- Ga3AuRh [C2/m]: r2SCAN minimum interatomic distance 2.483 Å
- Cu2Pd5Hf(100) surface [I4/mmm], 10.0 Å slab: r2SCAN+SOC work function Φ 4.5 eV
- Zr2YCa3N6 [C2/m]: PET-MAD-S 1.6 (machine-learned potential) enthalpy of formation -1.7 eV/atom
- Cu2TlKCl4(100) surface [I222], 11.0 Å slab: WC conduction band minimum below the vacuum level 3.4 eV
- Ag5PO4Se [P4/nmm], Sn substituting for P, 1 in 4: r2SCAN a 6.958 Å, c-axis length 7.275 Å, ⟨d_NN⟩ (dopant site, 4-fold coordination) 1.956 Å, ΔV_atom/V_atom 2.324 %
- PbSnSSe [P21/m], (010) surface, 4.2 Å film: r2SCAN ionization potential 4.9 eV
- γ-MoC [P-6m2], Pt_Mo, 1/18 substitution: r2SCAN+rVV10 near-Fermi-level density of states (DOS, window half-width ≈ 0.4 eV) 0.253 states/eV per atom
- NiRh5(110) surface [P4/mmm], 7.5 Å slab: HSE12 work function Φ 5.2 eV
- CuPdCa2P2 [P-6m2], Zr_Ca, 1/18 substitution: HSE06 (remark: doubtful) near-Fermi-level density of states (DOS, window half-width ≈ 0.4 eV) 0.189 states/eV per atom
- SnPt5(010) surface [Cmmm], 11.9 Å slab: PBEsol work function Φ 5.5 eV
- VWSn [I4/mmm]: r2SCAN frequency of the lowest Γ-point optical mode (negative values denote imaginary frequencies) 58.75 1/cm
- Al3Ga3Sb2PAs3(010) surface [Cm], 18.4 Å slab: r2SCAN ionization potential 5.1 eV
- CaLaAgTe3 [P21/m], (010) surface, 4.3 Å film: PBEsol ionization potential 5.5 eV
- CaBi2O4 [C2/m]: LDA (VWN) theoretical bandgap energy 1.7 eV
- HfZrTa2Se8, sheet: r2SCAN a 3.634 Å, unit cell dimension b 12.65 Å, vertical distance between the top and bottom atoms 3.272 Å
- NbKO3 [R-3]: WC theoretical bandgap energy 4.0 eV
- Ti3Zr2C5(010) surface [Immm], 8.9 Å slab: HSE06 near-Fermi-level density of states (DOS, window half-width ≈ 0.2 eV) 0.121 states/eV per atom
- WZnF6 [R-3], Cr_W, 1/4 substitution: r2SCAN near-Fermi-level density of states (DOS, window half-width ≈ 0.4 eV) 0.228 states/eV per atom, DOS spin polarization near E_F 100 %, total spin moment m_s of the cell 8 μ_B, largest on-site spin moment 2.577 μ_B
- MnN [I4/mmm]: HSE06 largest on-site spin moment 3.733 μ_B [lab value: MnN (theta-MnN, tetragonally distorted NaCl type, I4/mmm): ordered moment 3.3 μB (for Mn, 300 K, neutron powder diffraction)]
- InSc4Y2N7 [C2/m], neutral Vac_Y, vs. pure elements, 42 atoms/cell: r2SCAN E_f 9.5 eV
- Sr2NF(001) surface [Fd-3m], 7.9 Å slab: vdW-DF2 (remark: doubtful: it includes the strain energy of another functional's geometry) γ_surf 0.5 J m-2
- ZrTi2Nb6 [C2/m], (010) surface, 6.9 Å film: PBEsol γ_surf 2.1 J m-2
- ZnCa2NAs(100) surface [P21/m], 12.7 Å slab: PBEsol conduction band minimum below the vacuum level 1.9 eV
- ZrZnAgCuSe4 [C2]: PBEsol volume per atom 24 Å^3/atom
- AlPt2Y(11-20) surface [R-3m], 8.7 Å slab: HSEsol (remark: doubtful: it includes the strain energy of another functional's geometry) γ_surf 1.7 J m-2
- MoWSi6C8 [Amm2]: LDA (remark: doubtful: it includes the strain energy of another functional's geometry) energy relative to the composition-weighted average of MoSi3C4 and WSi3C4 in their Fmm2 forms -6.951 meV per atom
- cubic Ti2C, Y_Ti, 12.5% Y doping: LDA near-Fermi-level density of states (DOS, window half-width ≈ 0.4 eV) 0.642 states/eV per atom
- Al3Au3Se5S [Cm]: HSE06 volume per atom 22 Å^3/atom
- Ta2Fe3Co, (10-10) film, about 12 Å thick (on the ordered crystal's own axes), with Mo for the outermost Fe: HSE06 theoretical bandgap energy 0.0 eV
- Ba3AgAu3In2 [Cm]: PBEsol enthalpy of formation -0.5 eV/atom
- WCl4 [C2/m], Te substituting for Cl (site 1 of 3), 1 in 24: r2SCAN (remark: doubtful: it includes the strain energy of another functional's geometry) substitutional energy 1.1 eV
- CdPb2S2Se [I4/mmm]: PET-OMat-S (machine-learned potential) enthalpy of formation -0.5 eV/atom